[DFT-r2SCAN] TaMoRh2 (space group P4/mmm), at 5 GPa: unit-cell edge length a = 2.773 Å, unit-cell parameter c = 23.14 Å, density = 13.52 g/cc, mean nearest-neighbour distance = 2.737 Å, minimum first-shell distance around Ta = 2.765 Å, first-shell Ta bond distance (max.) = 2.790 Å
[DFT-r2SCAN] Cd5Zn2Se2Te5 (space group R3m): unit-cell edge length a = 4.457 Å, unit-cell parameter c = 76.92 Å, density = 5.606 g/cc, mean nearest-neighbour distance = 2.702 Å
[DFT-r2SCAN] trigonal Hg2PbSeTe2 (space group P3m1), under 2 GPa: unit-cell edge length a = 4.501 Å, unit-cell parameter c = 23.99 Å, density = 7.436 g/cc, mean nearest-neighbour distance = 2.797 Å, mean Hg-site bond distance (CN = 4) = 2.755 Å
[DFT-HSE06] monoclinic MgSnPbTe3 (space group C2): unit-cell edge length a = 7.730 Å, b = 13.31 Å, unit-cell parameter c = 4.422 Å, density = 6.523 g/cc, mean nearest-neighbour distance = 3.047 Å
[DFT-r2SCAN] tetragonal TiPtGeSi (space group P4mm): unit-cell edge length a = 3.423 Å, unit-cell parameter c = 5.225 Å, density = 9.322 g/cc, mean nearest-neighbour distance = 2.567 Å
[DFT-PBEsol] tetragonal Bi2MnSr (space group I-4m2), under 3 GPa: unit-cell edge length a = 4.443 Å, unit-cell parameter c = 21.43 Å, density = 8.797 g/cc, mean nearest-neighbour distance = 2.996 Å, minimum first-shell distance around Mn = 2.749 Å, first-shell Mn bond distance (max.) = 2.749 Å
[DFT-r2SCAN] monoclinic Ga4NAs3 (space group Cm), under 5 GPa: unit-cell edge length a = 12.39 Å, b = 3.750 Å, unit-cell parameter c = 6.492 Å, density = 5.801 g/cc, mean nearest-neighbour distance = 2.175 Å, minimum first-shell distance around As = 2.330 Å
[DFT-r2SCAN] rhombohedral CaBa4Te5 (space group R-3m): unit-cell edge length a = 4.895 Å, unit-cell parameter c = 60.12 Å, density = 4.901 g/cc, mean nearest-neighbour distance = 3.445 Å
[DFT-r2SCAN] rhombohedral Ga6InAs3Sb4 (space group R3m): unit-cell edge length a = 4.244 Å, unit-cell parameter c = 72.97 Å, density = 5.448 g/cc, mean nearest-neighbour distance = 2.564 Å, minimum first-shell distance around Ga = 2.456 Å, first-shell Ga bond distance (max.) = 2.663 Å
[DFT-r2SCAN] Zr2WTi2C5 (space group R-3m), at 8 GPa: unit-cell edge length a = 3.142 Å, unit-cell parameter c = 77.04 Å, density = 7.898 g/cc, mean nearest-neighbour distance = 2.198 Å, minimum first-shell distance around W = 2.176 Å, first-shell W bond distance (max.) = 2.183 Å
[r2SCAN+rVV10] Ti2ZrMoSe8 (space group C2/m): unit-cell edge length a = 12.31 Å, b = 7.161 Å, unit-cell parameter c = 6.201 Å, density = 5.557 g/cc, mean nearest-neighbour distance = 2.568 Å, β angle of the conventional unit cell = 90.23 degrees
[DFT-HSE06] monoclinic MgSr3Ba4Ge4 (space group Pm): unit-cell edge length a = 8.515 Å, b = 5.126 Å, unit-cell parameter c = 9.551 Å, density = 4.491 g/cc, mean nearest-neighbour distance = 3.230 Å, β angle of the conventional unit cell = 91.68 degrees
[HSE06+D3] γ-glycine (C2H5NO2), under 2 GPa: unit-cell edge length a = 6.808 Å, unit-cell parameter c = 5.395 Å, density = 1.727 g/cc, mean nearest-neighbour distance = 1.117 Å, minimum first-shell distance around H = 1.032 Å, first-shell H bond distance (max.) = 1.089 Å; vs experiment: C2H5NO2 (P31) at ambient pressure: a = 7.011, c = 5.484 Å (153 K, diffraction)
[r2SCAN+D3(BJ)] monoclinic C5H8F4N2O (space group C2/c), under 2 GPa: unit-cell edge length a = 9.726 Å, b = 10.30 Å, unit-cell parameter c = 6.550 Å, density = 1.992 g/cc, mean nearest-neighbour distance = 1.226 Å, minimum first-shell distance around C = 1.088 Å; vs experiment: C5H8F4N2O (C2/c): a = 10.33, b = 10.607, c = 6.864 Å (93 K, on the paper's own axes)
[DFT-r2SCAN] SrCuO2 (space group Cmcm): unit-cell edge length a = 3.599 Å, b = 16.20 Å, unit-cell parameter c = 3.930 Å, density = 5.309 g/cc, mean nearest-neighbour distance = 2.043 Å, minimum first-shell distance around Cu = 1.893 Å; vs experiment: a = 3.574, b = 16.332, c = 3.911 Å (orthorhombic, zigzag Cu-O chains, powder X-ray diffraction, on the paper's own axes), density = 5.32 g/cm³ (single crystal, X-ray density)
[r2SCAN+rVV10] hexagonal MoTe2 (space group P-6m2): unit-cell edge length a = 3.545 Å, unit-cell parameter c = 22.05 Å, density = 7.289 g/cc, mean nearest-neighbour distance = 2.724 Å; vs experiment: MoTe2 (P63/mmc): density = 7.7 g/cm³